{"formula": "orthorhombic InLaO3", "xc": "r²SCAN+D4", "computed E_gap [eV]": 3.55}
{"formula": "Ti2GaN", "sg": "P63/mmc", "xc": "HSE06 hybrid DFT", "heat of formation [eV/atom]": -1.29}
{"formula": "kamiokite (Mo3Fe2O8)", "observed": "a = 5.775, c = 10.064 Å (hexagonal polar, 1.7 K, neutron powder diffraction)", "xc": "optB86b-vdW", "lattice parameter a [Å]": 5.787, "c [Å]": 9.837}
{"formula": "ScGdS3", "sg": "Pnma, orthorhombic", "observed": "volume 21.24 Å³/atom (diffraction)", "xc": "r2SCAN meta-GGA", "V/N [A^3/atom]": 21.7}
{"formula": "CdSb", "sg": "Pbca", "observed": "band gap 0.48 eV (orthorhombic)", "xc": "LAK", "computed E_gap [eV]": 0.37}
{"formula": "perovskite KZnF3", "sg": "Pm-3m", "observed": "C44 38.1 GPa", "xc": "vdW-DF-cx", "stiffness matrix element C33 [GPa]": 132, "stiffness matrix element C44 [GPa]": 34.2, "stiffness matrix element C66 [GPa]": 34.2}
{"formula": "tetragonal WBaO4", "xc": "PBE+D3", "highest Γ phonon frequency (with NAC) [cm⁻¹]": 911}
{"formula": "demicheleite-(Br) (BiSBr)", "sg": "Pnma", "observed": "formation enthalpy -168.2 kJ/mol (powder, 298 K, decomposition pressure measurements)", "xc": "MS2", "heat of formation [eV/atom]": -0.56}